| compound | symmetry | case | functional | remark | result | measured |
|---|---|---|---|---|---|---|
| ZrSiC$_{2}$ | P3m1, No. 156 | vanadium-for-Si substitution (site 2 of 2), site fraction 1/8 | r2SCAN | - | total magnetization of the cell 1 Bohr magnetons; maximum spin magnetic moment on a single atom 0.112 Bohr magnetons | - |
| rock-salt ScN | Fm-3m | (110) surface, 4.7 Å film | PBEsol | - | average nearest-neighbour interatomic distance 2.179 Å; film thickness t from the outermost nuclear positions 3.034 Å; shortest interatomic distance 2.169 Å | - |
| LuBa$_{2}$Cu$_{3}$O$_{6}$ | P4/mmm, No. 123 | (101) face, d$_{slab}$ = 10.9 Å | PBEsol | - | surface energy σ 0.95 J m⁻² | - |
| Mo2WC3 | R32 | - | PBEsol | doubtful: it includes the strain energy of another functional's geometry | formation energy referenced to the P$\bar{6}$m2 phases of WC and MoC -0.611 meV atom⁻¹ | - |
| CuPt-ordered Ga2AsSb | R3m | (11-20) surface, 6.4 Å film | PBE+D3(BJ) | - | computed smallest valence-to-conduction band gap at the same k-point 0.499 eV | bulk GaAs0.5Sb0.5 (alloy, F-43m): band gap 0.81 eV |
| Ga$_{2}$PSb | P$\bar{4}$m2, No. 115 | neutral P-on-Sb antisite defect ($\mathrm{P_{Sb}}$), +1% biaxial (001) strain, 32-atom supercell, elemental reference states | PET-OMAD-S (machine-learned potential) | - | ΔE$_{f}$ -0.52 eV | - |
| SnZrGe2Si2N8 | Pm | Al substituting for Ge (site 1 of 2), 1 in 6 | PBE | - | cell parameter a 8.301 Å; length of lattice vector b 3.145 Å; unit-cell edge length c 8.316 Å; mean distance between the dopant and its 4 nearest neighbours 1.897 Å; relative change in mean atomic volume 0.059 % | - |
| 3R-MoSSe | R3m, No. 160 | 2D form, 2-layer slab | HSEsol | - | computed band-gap energy 1.38 eV | MoSSe (P3m1): optical gap 1.78 eV (film, 1 layer, 0 K, photoluminescence of the neutral exciton) |
| WMoN$_{2}$ | P3m1, No. 156 | O-for-N substitution ($\mathrm{O_{N}}$) (site 4 of 4), 25% O substitution | LDA | - | electronic density of states near the Fermi level (within about 0.4 eV) 0.506 states/eV per atom | - |
| zinc blende MgSe | F$\bar{4}$3m, No. 216 | (110) face, d$_{slab}$ = 10.5 Å | PBE+D3(BJ) | doubtful: it includes the strain energy of another functional's geometry | surface energy σ 0.69 J m⁻² | - |
| BN | P$\bar{6}$m2, No. 187 | 2D form, 1-layer-thick film | r2SCAN+rVV10 | - | electron affinity 0.86 eV | BN (cubic, F-43m): electron affinity -0.3 eV |
| BaSrF$_{2}$I$_{2}$ | P2$_{1}$/m, No. 11 | (010) face, d$_{slab}$ = 9.1 Å | LDA | - | electron affinity 2.12 eV | - |
| GeSc$_{2}$SeTe$_{3}$ | Imm2, No. 44 | - | PBE | doubtful: the gap is so narrow that the bands may be crossed or inverted | computed band-gap energy 0.13 eV | - |
| AgAl | P$\bar{6}$m2, No. 187 | neutral Al-on-Ag antisite defect ($\mathrm{Al_{Ag}}$), 36 atoms per supercell | LDA | - | electronic density of states near the Fermi level (within about 0.4 eV) 0.294 states/eV per atom | - |
| K$_{2}$NaCl$_{3}$ | P$\bar{3}$m1, No. 164 | S-for-Cl substitution ($\mathrm{S_{Cl}}$) (next to 6 K), site fraction 1/12 | PBEsol | - | total magnetization of the cell 1 Bohr magnetons | - |
| ReSb$_{4}$ | P$\bar{1}$, No. 2 | - | PET-OMAD-S (machine-learned potential) | - | mean atomic volume 26.0 Å3/atom | - |
| zinc blende InN | - | C-for-N substitution ($\mathrm{C_{N}}$), site fraction 1/16 | PBEsol | - | substitution energy 3.15 eV | - |
| InGa$_{3}$Te$_{2}$Se$_{2}$ | P3m1, No. 156 | Ge-for-Ga substitution ($\mathrm{Ge_{Ga}}$) (next to 1 Ga and 3 Se), site fraction 1/12 | revPBE+D3(BJ) | doubtful: it includes the strain energy of another functional's geometry | substitution energy 1.26 eV | - |
| Mg$_{6}$SiSn$_{2}$ | Immm, No. 71 | (001) face, d$_{slab}$ = 7.0 Å | PBEsol | - | average nearest-neighbour interatomic distance 2.790 Å; film thickness t from the outermost nuclear positions 5.179 Å; shortest interatomic distance 2.733 Å | - |
| Y2Ga3Al3N8 | Pm | - | PET-OMat-S (machine-learned potential) | - | mean atomic volume 12.9 Å3/atom | - |
| CdZnTe$_{2}$ | R3m, No. 160 | Ga-for-Cd substitution ($\mathrm{Ga_{Cd}}$), site fraction 1/7 | PBE | doubtful | substitution energy 0.72 eV | - |
| ScInGa2N4 | Pm | - | PBE | doubtful: it includes the strain energy of another functional's geometry | formation energy referenced to the Pmn21 phases of InGaN$_{2}$ and ScGaN$_{2}$ 7.701 meV atom⁻¹ | - |
| Bi2Te3 | - | sheet | HSE06@PBE | - | computed band-gap energy 1.50 eV | - |
| ilmenite-type LiNbO$_{3}$ | R$\bar{3}$, No. 148 | - | CHGNet 0.3.0+D3(BJ) (machine-learned potential) | - | mean atomic volume 11.1 Å3/atom | volume 11.26 Å³/atom (diffraction) |